Compound, Symmetry, System, observed, Method, Remark, Result
Mg3Ti2O7, P-1, -, -, r²SCAN, -, formation energy from the elements -3.13 eV atom⁻¹
RhPdAs, "Pnma, no. 62", -, -, r²SCAN, -, formation energy from the elements -0.49 eV atom⁻¹
Li2Sc5Ag, "P-6m2, no. 187", -, -, GGA-PBE, -, average volume per atom 22.6 A^3/atom
TiWO4, P21/c, -, -, r²SCAN, -, maximum on-site magnetic moment 0.54 μ_B; saturation magnetic polarisation J_s 0.00 T; spin polarization ratio at the Fermi energy (absolute value) 0.0 %; ferromagnetic stabilization energy relative to the lowest competing magnetic order -11 meV per magnetic atom
NaBa2BiH2, "Pnma, no. 62", -, -, r²SCAN, -, average volume per atom 30.3 A^3/atom
KEuNb2O6, "Imm2, no. 44", -, -, r²SCAN, the magnetic order is undecided, maximum on-site magnetic moment 6.75 μ_B; saturation magnetic polarisation J_s 0.61 T; spin polarization ratio at the Fermi energy (absolute value) 15 %; ferromagnetic stabilization energy relative to the lowest competing magnetic order 1 meV per magnetic atom
Ni4Zn3As, "Im-3m, no. 229", -, -, r²SCAN, -, G-modulus 34 GPa; Young's modulus 97 GPa
LuOs2Si2, "I4/mmm, no. 139", -, -, r²SCAN, -, D_calc 12.48 g cm⁻³; formation energy ΔE_cp relative to the most competing phases -92 meV/atom; E_coh per atom 6.72 eV atom⁻¹; total DOS at the Fermi energy 0.54 per eV per atom
Li2PbO2, Pmn21, -, -, r²SCAN, -, D_calc 6.08 g cm⁻³; formation energy ΔE_cp relative to the most competing phases 43 meV/atom; E_coh per atom 3.98 eV atom⁻¹
Sm2MgPtO6, "P21/c, no. 14", -, -, GGA-PBE, 4f levels left out, calculated bandgap 2.08 eV
Li2SiS3, "Cmc21, no. 36", -, -, r2SCAN+rVV10, -, B_0 41 GPa
TiOsGa, "P63/mmc, no. 194", -, -, GGA-PBE, -, D_calc 11.35 g cm⁻³; formation energy ΔE_cp relative to the most competing phases 246 meV/atom; E_coh per atom 5.72 eV atom⁻¹; total DOS at the Fermi energy 0.91 per eV per atom
LiCaN, "Pnma, no. 62", -, "formation enthalpy = -217 kJ/mol, or -0.749 eV/atom (powder, high-temperature oxide melt drop solution calorimetry)", the RPA on formation and cohesion (on PBEsol's orbitals), -, formation energy E_f at the RPA level -0.70 eV atom⁻¹; RPA atomization energy per atom 3.30 eV atom⁻¹
KPtPb, "P213, no. 198", -, -, r²SCAN, -, net spin moment 0.00 μ_B/atom
Cs4Rb3Ni2F11, "I4mm, no. 107", -, -, r2SCAN+U, -, formation energy ΔE_cp relative to the most competing phases 5 meV/atom
FeOsO4, "P2/c, no. 13", -, -, r2SCAN+U, -, maximum altermagnetic spin splitting 0.00 eV; average AM spin splitting 0.000 eV
SrMnIrO6, P312, -, -, r2SCAN+U, -, net spin moment 0.00 μ_B/atom
CrF2, "P42/mmc, no. 131", -, CrF2 (P21/c): volume = 12.96 Å³/atom (diffraction), r2SCAN+U, -, average volume per atom 51.3 A^3/atom
RbBiTi2O6, "Imm2, no. 44", -, -, r2SCAN+rVV10, -, D_calc 6.31 g cm⁻³; E_coh per atom 5.70 eV atom⁻¹
Tb2TaB6, P6/mmm, -, -, GGA-PBE, 4f levels left out, calculated bandgap 0.00 eV
TaWC2, "P63mc, no. 186", -, -, r²SCAN, -, net spin moment 0.00 μ_B/atom
Cr2N, "P-3m1, no. 164", -, "Cr2N (P-31m): band gap = 0 eV (metallic, no gap)", GGA-PBEsol, -, calculated bandgap 0.00 eV
Tl3BiCl6, "P42/m, no. 84", -, -, r2SCAN+rVV10, -, net spin moment 0.00 μ_B/atom
FeGeF8, Pmn21, -, -, r2SCAN+U+rVV10, -, net spin moment 0.00 μ_B/atom
YPd2Si2, I4/mmm, -, -, r²SCAN, -, G-modulus 59 GPa; Young's modulus 157 GPa
Ir2ZnSn2, "P-3m1, no. 164", -, -, r²SCAN, -, B_0 159 GPa
PmMgAg2, "Fm-3m, no. 225", -, -, r²SCAN, -, G-modulus 3.5 GPa; Young's modulus 10.4 GPa
LiCoNiSn, "F-43m, no. 216", non-spin-polarized, -, r²SCAN, -, D_calc 7.84 g cm⁻³; E_coh per atom 3.59 eV atom⁻¹; total DOS at the Fermi energy 0.647 per eV per atom
Li7Sn3, "P21/m, no. 11", -, -, GGA-PBE, -, net spin moment 0.00 μ_B/atom
V2O5, C2/m, -, "V2O5 (Pmmn): smallest direct gap = 2.3 eV (powder, diffuse reflectance)", r2SCAN+rVV10, -, "calculated smallest direct band-gap energy E_g,dir 2.51 eV"
MnTaO4, "P-1, no. 2", -, -, r2SCAN+rVV10, -, maximum on-site magnetic moment 3.22 μ_B; saturation magnetic polarisation J_s 0.00 T; ferromagnetic stabilization energy relative to the lowest competing magnetic order -24 meV per magnetic atom
RbPrO2, "Cmcm, no. 63", -, -, r²SCAN, -, average volume per atom 20.1 A^3/atom